Calculated properties

Crystal	Symmetry	Case	Functional	Remark	Result	observed
Rb3BrI2	P4/mmm	(110) surface, 9.1 Å film	RPBE+D3	-	electron affinity 1.54 eV	-
MgPbSSe	R3m	-	PBE	-	lattice parameter along the a axis 4.035 Å; unit-cell edge length c 20.30 Å	-
α-Ti	P63/mmc	-	r2SCAN	-	average volume per atom 17.3 Å^3/atom	volume = 17.66 Å³/atom (diffraction)
InGaP2	R-3m	-	PBE+D3(BJ)	-	near-Fermi-level density of states (DOS, window half-width ≈ 0.2 eV) 0.560 states/eV per atom; average electron speed at the Fermi level 6.661 10⁵ m/s	-
GeTiO<sub>4</sub>	P-42<sub>1</sub>m, no. 113	scandium replacing titanium, site fraction 1/4	r2SCAN	-	substitution energy E<sub>sub</sub> 1.49 eV	-
K<sub>5</sub>Cl<sub>3</sub>Br<sub>2</sub>(100)	C2/m, no. 12	film 19.9 angstroms in thickness	HSE06@PBE	-	calculated energy gap 5.08 eV	-
HfO<sub>2</sub>(001)	Pbca, no. 61	film 10.2 angstroms in thickness	PBE	-	calculated smallest direct gap 3.682 eV	bulk HfO2 (phase not stated): smallest direct gap = 5.9 eV
hexagonal Na2ThF6	P-62m	(10-10) facet, t_film = 10.4 Å	r2SCAN	-	γ<sub>surf</sub> 0.31 J m-2	-
Ge<sub>3</sub>N<sub>4</sub>	I-43d, no. 220	neutral germanium-site vacancy, supercell size: 28 atoms, chemical potential limit: Ge-rich	SevenNet-0 (machine-learned potential)	-	E<sub>form</sub> 8.32 eV	-
ZnSe	I-4m2	I substituting for Se, under -1% of biaxial strain in the (001) plane, 1 in 16	PBE	-	lattice parameter along the a axis 4.012 Å; unit-cell edge length c 5.938 Å; mean distance between the dopant and its 4 nearest neighbours 2.829 Å; atomic volume change ΔΩ/Ω<sub>0</sub> 2.620 %	-
Ni<sub>3</sub>Ir	Pm-3m, no. 221	-	PBE	-	transverse elastic wave velocity in the polycrystal 2.870 km/s; Debye temperature from elastic wave velocities 419.4 K	-
ZnGa<sub>2</sub>S<sub>4</sub>(101)	I-42m, no. 121	film 4.6 angstroms in thickness	PBEsol	-	mean nearest-neighbor separation 2.186 Å; film thickness t from the outermost nuclear positions 3.739 Å; minimum atomic pair distance r<sub>min</sub> 2.133 Å	-
ScPdSb	Imm2	neutral Pd vacancy, under +0.75% of biaxial strain in the (110) plane (on the ordered crystal's own axes), 24-atom cell, from the pure elements	LDA	doubtful: it includes the strain energy of another functional's geometry	E<sub>form</sub> 2.06 eV	-
Cu3Se2	P-421m	-	MACE-MPA-0 (machine-learned potential)	-	average volume per atom 18.1 Å^3/atom	volume = 17.54 Å³/atom (diffraction)
Na3Ag2F5	Immm	-	PBE	-	average volume per atom 14.3 Å^3/atom	-
In2NAs	R3m	Cd substituting for In (3-fold site), under -2% of biaxial strain in the (0001) plane (on the ordered crystal's own axes), 12.5% Cd	PW91	-	near-Fermi-level density of states (DOS, window half-width ≈ 0.4 eV) 0.175 states/eV per atom	-
wurtzite ZnO	P63mc	-	PBE	-	lattice parameter along the a axis 3.287 Å; unit-cell edge length c 5.306 Å	a = 3.249, c = 5.207 Å (wurtzite, 298 K, natural zincite)
orthorhombic CaH<sub>2</sub>(010)	-	film 8.9 angstroms in thickness	HSE06@PBE	-	calculated smallest direct gap 4.333 eV	-
MgPb	Pmma	(001) surface, 16.0 Å film	MACE-MPA-0 (machine-learned potential)	-	γ<sub>surf</sub> 0.37 J m-2	-
rock-salt AgCl(001)	-	film 10.9 angstroms in thickness	PW91	-	electron affinity 4.35 eV	AgCl (Fm-3m): electron affinity = 3 eV
In<sub>3</sub>Ga<sub>2</sub>P<sub>4</sub>As(010)	Imm2, no. 44	film 4.1 angstroms in thickness	r2SCAN	-	electron affinity 3.65 eV	-
Cs<sub>2</sub>CdSe<sub>2</sub>O<sub>6</sub>	R-3m, no. 166	aluminum replacing cadmium, site fraction 1/4	PW91	-	calculated width of the largest electronic gap close to E<sub>F</sub> 3.691 eV; calculated HOMO-LUMO gap 0.000 eV	-
Au	Fm-3m	(001) surface, 12.5 Å film	PBEsol	-	workfunction 5.17 eV	work function = 5.47 eV (fcc, single crystal, (001) face)
CsVAs<sub>2</sub>Te<sub>7</sub>	C2, no. 5	-	PET-OMat-S (machine-learned potential)	without LO-TO splitting	highest optical phonon frequency at Γ 250 cm⁻¹	-